With B3LYP, we obtain for AlZn7Cu16PrGe7S32 [#8] a D<sub>calc</sub> of 4.07 g/cm³ and a formation energy with respect to competing phases of 32 meV atom⁻¹.
Calculations on ilmenite-type cadmium metatitanate with r2SCAN yield an enthalpy of formation of -2.55 eV per atom. In the lab, it shows a formation enthalpy of -1186.6 kJ/mol (hexagonal, 298 K).
Calculations on Os<sub>4</sub>HgSb<sub>12</sub> [Im-3] with r2SCAN yield a net magnetic moment μ of 0.00 μ_B/atom.
With r2SCAN, we obtain for Ba<sub>2</sub>Sr<sub>2</sub>Ti<sub>2</sub>Nb<sub>4</sub>O<sub>13</sub> [Fmm2] an enthalpy of formation of -3.00 eV per atom.
Calculations on CdPoO<sub>3</sub> [R-3] with HSE06 yield a calculated electronic band gap of 3.39 eV.
Calculations on Cu<sub>2</sub>Si<sub>2</sub>O<sub>5</sub> [C2] with r2SCAN+U+rVV10 yield a calculated min. direct gap of 2.75 eV.
With r2SCAN, we obtain for Zn<sub>25</sub>Be<sub>2</sub>S<sub>26</sub> [Imm2] a net magnetic moment μ of 0.00 μ_B/atom.
With r2SCAN+rVV10, we obtain for Sc<sub>2</sub>Ge<sub>3</sub>Br<sub>12</sub> [Pm] an incompressibility of 16 GPa.
Calculations on FeCoH [P2/m] with r2SCAN yield an enthalpy of formation of 0.00 eV per atom.
With r2SCAN+rVV10, we obtain for Ti9Cd2Tl2Al2C5 [R3m] an atomic volume of 14.8 A^3/atom.
Calculations on LaYB<sub>2</sub>O<sub>6</sub> [P-1] with an estimate of Ce³⁺'s light (PBEsol ΔSCF and a learned potential's force constants, scaled to measurement) yield a predicted energy of the 5d–4f luminescence of Ce³⁺ of 3.30 eV.
Calculations on Li<sub>2</sub>H<sub>4</sub>TeO<sub>6</sub> [C2/m] with the RPA on parting layers (on PBEsol's orbitals, with r2SCAN+D4's spacing and relaxation) yield a RPA interlayer binding energy of 47.8 meV/Å^2.